Calculated properties

| crystal | symmetry | case | lab value | method | remark | result |
|---|---|---|---|---|---|---|
| rutile MnF2 | P42/mnm | neutral F vacancy, 24-atom cell | undoped MnF2 (rutile, P42/mnm): band gap = 9.0 eV | DFT (PBE) | - | calculated largest Eg near the Fermi energy 0.761 eV; calculated E_gap (HOMO-LUMO) 0.249 eV |
| SnGeSiN₄ | Pm | neutral germanium antisite on the silicon site (GeSi) (site 1 of 2), 28-atom simulation cell | - | HSE06@PBE | doubtful | calculated largest Eg near the Fermi energy 2.919 eV |
| ordered Sb₂Se₀.₅Te₂.₅ | P-1 | bismuth-for-antimony substitution (BiSb) (next to 2 Se and 4 Te), sublattice concentration 1/12 | - | HSE06@PBE | - | calculated largest Eg near the Fermi energy 0.569 eV; calculated E_gap (HOMO-LUMO) 0.569 eV |
| hexagonal CsMgCl3 | P63/mmc | neutral Cu interstitial, 30-atom cell | undoped CsMgCl3 (P63/mmc): band gap = 8.5 eV | PBEsol+D3 | doubtful: the moment doesn't fit the electron count, so bands are partly filled on this k-mesh | calculated largest Eg near the Fermi energy 2.885 eV; calculated E_gap (HOMO-LUMO) 0.000 eV |
| ordered ZnSe₀.₅Te₀.₅ | P3m1 | neutral missing tellurium atom (VTe) (site 2 of 3), 36-atom simulation cell | undoped ZnSe0.5Te0.5 (alloy, F-43m): band gap = 2.3 eV | HSE06 hybrid DFT | - | calculated largest Eg near the Fermi energy 1.566 eV; calculated E_gap (HOMO-LUMO) 1.566 eV |
| ordered Mg₀.₅Zn₀.₅O | R3m | neutral magnesium antisite on the zinc site (MgZn), 28-atom simulation cell | Mg0.5Zn0.5O (alloy): band gap = 4.5 eV (film, metastable solid solution) | HSE06@PBE | - | calculated largest Eg near the Fermi energy 3.714 eV; calculated E_gap (HOMO-LUMO) 3.714 eV |
| Sc3In3GaN7 | Cm | neutral In vacancy (site 1 of 3), 42-atom cell | - | HSE06 hybrid DFT | doubtful: the moment doesn't fit the electron count, so bands are partly filled on this k-mesh | calculated largest Eg near the Fermi energy 1.324 eV; calculated E_gap (HOMO-LUMO) 0.000 eV; cell spin magnetic moment 2 μ_B; largest local spin magnetic moment μ_spin 0.295 μ_B |
| ordered Cd₀.₅Zn₀.₅S₀.₂Te₀.₈ | P1 | - | - | PBE0@PBE | - | calculated largest Eg near the Fermi energy 1.759 eV; calculated E_gap (HOMO-LUMO) 1.759 eV |
| HfZr3O8 | I-42m | - | - | r2SCAN meta-GGA | - | calculated largest Eg near the Fermi energy 4.693 eV; calculated E_gap (HOMO-LUMO) 4.693 eV |
| Zn₆S₅Se | P3m1 | neutral missing zinc atom (VZn) (site 2 of 6), 36-atom simulation cell | - | DFT (PBE) | doubtful: the moment doesn't fit the electron count, so bands are partly filled on this k-mesh | calculated largest Eg near the Fermi energy 1.624 eV; calculated E_gap (HOMO-LUMO) 0.000 eV |
| ordered W₀.₇₅Mo₀.₂₅S₁.₂₅Se₀.₇₅ | Cm | - | - | PBE+D3(BJ) | - | calculated largest Eg near the Fermi energy 0.735 eV; calculated E_gap (HOMO-LUMO) 0.735 eV |
| ordered Hf₀.₅Zr₀.₅O₂ | P-4m2 | - | - | HSE06 hybrid DFT | - | calculated largest Eg near the Fermi energy 5.936 eV; calculated E_gap (HOMO-LUMO) 5.936 eV |
| β-potassium bismuth disulfide | - | neutral argon in an interstitial position (Arᵢ), 28-atom simulation cell | undoped KBiS2 (R-3m): band gap = 1.55 eV (powder, diffuse reflectance) | AM05 | - | calculated largest Eg near the Fermi energy 1.508 eV; calculated E_gap (HOMO-LUMO) 1.508 eV |
| ordered WS₀.₅Se₁.₅ | P3m1 | molybdenum-for-tungsten substitution (MoW) (next to 3 S and 3 Se), sublattice concentration 1/8 | - | mBJ | - | calculated largest Eg near the Fermi energy 0.983 eV; calculated E_gap (HOMO-LUMO) 0.983 eV |
| wurtzite zinc telluride | - | neutral missing zinc atom (VZn), 36-atom simulation cell, +1% equibiaxial strain parallel to (0001) | ZnTe (P63mc): band gap = 2.3 eV (nanostructure, micro-photoluminescence of single nanowires at room temperature) | PBE+D3(BJ) | - | calculated largest Eg near the Fermi energy 1.066 eV; calculated E_gap (HOMO-LUMO) 0.000 eV |
| ScInSi₂O₇ | C2 | neutral missing oxygen atom (VO) (site 3 of 4), 33-atom simulation cell | - | DFT-LDA | - | calculated largest Eg near the Fermi energy 2.947 eV; calculated E_gap (HOMO-LUMO) 2.947 eV |
| magnesium aluminum oxide spinel | - | neutral missing magnesium atom (VMg), 28-atom simulation cell | - | DFT (PBE) | - | calculated largest Eg near the Fermi energy 4.984 eV; calculated E_gap (HOMO-LUMO) 0.000 eV |
| MgScSe₂I | I-4m2 | - | - | BLYP | - | calculated largest Eg near the Fermi energy 1.745 eV; calculated E_gap (HOMO-LUMO) 1.745 eV |
| ordered Ge₀.₇₅Si₀.₂₅ | P-1 | - | - | HSE06@PBE | - | calculated largest Eg near the Fermi energy 0.990 eV; calculated E_gap (HOMO-LUMO) 0.990 eV |
| In₅AlN₆ | P3m1 | neutral native aluminum interstitial (Alᵢ), 36-atom simulation cell | - | r2SCAN meta-GGA | - | calculated largest Eg near the Fermi energy 0.704 eV; calculated E_gap (HOMO-LUMO) 0.000 eV |
| LaYSc₂O₆ | R3 | neutral missing scandium atom (VSc) (site 1 of 2), 30-atom simulation cell | - | DFT (PBEsol) | - | calculated largest Eg near the Fermi energy 3.680 eV; calculated E_gap (HOMO-LUMO) 0.339 eV |
| CdAlInTe₄ | I-4 | - | - | r2SCAN meta-GGA | - | calculated largest Eg near the Fermi energy 1.788 eV; calculated E_gap (HOMO-LUMO) 1.788 eV |
| rhombohedral C3S | - | arsenic-for-oxygen substitution (AsO) (site 1 of 9), sublattice concentration 1/15 | - | HSE06 hybrid DFT | - | calculated largest Eg near the Fermi energy 3.411 eV; calculated E_gap (HOMO-LUMO) 0.000 eV; cell spin magnetic moment 1 μ_B; largest local spin magnetic moment μ_spin 0.388 μ_B |
| aluminium arsenide (AlAs) | - | neutral arsenic antisite on the aluminum site (AsAl), 32-atom simulation cell | undoped AlAs (F-43m): band gap = 2.17 eV (300 K) | revPBE+D3(BJ) | - | calculated largest Eg near the Fermi energy 0.558 eV; calculated E_gap (HOMO-LUMO) 0.558 eV |